formula  space group  case  method  remark  static relative permittivity  measured
Bi2RaO6  P-31m  -  r2SCAN+D3(BJ)  -  11.1  -
Na2BrCl  Cmmm  -  r²SCAN  -  3.6  -
YNaAs2O7  C2  uniaxial [100] strain of -2%  r²SCAN  -  10.2  -
KIrS2  P-3m1  on the lattice of KIrSe2  GGA-PBEsol  -  12.9  -
delafossite GaCuO2  R-3m  +1.6% axial strain along [0001] at fixed cross-section  r²SCAN  -  10.1  -
Cd3Mg2S5  Imm2  (100)-plane biaxial strain: +2%  r²SCAN  -  8.1  -
InAgCsFrCl6  F-43m  -  GGA-PBEsol  doubtful  9.8  -
ilmenite-type LiNbO3  R-3  +1% biaxial strain in the (0001) plane, other dimensions held  r²SCAN  -  23.8  unstrained LiNbO3 (R3c): static permittivity = 28 (single crystal, 298 K, component along modulating field)
M'-type TaLuO4  -  -  r2SCAN+D3(BJ)  -  16.9  static permittivity = 16.2 (M'-type fergusonite, P2/a, ceramic, 300 K, infrared reflectivity fit)
SrO2  Cmcm  uniaxial [001] strain of +0.75%  r2SCAN+D3(BJ)  -  6.5  -
NaInGeO4  I-4  -  GGA-PBEsol  -  6.5  -
NbLaCa2O6  R3  P = 4 GPa  r²SCAN  -  19.4  NbLaCa2O6 (P21/c) at ambient pressure: static permittivity = 23 (ceramic, at microwave frequency)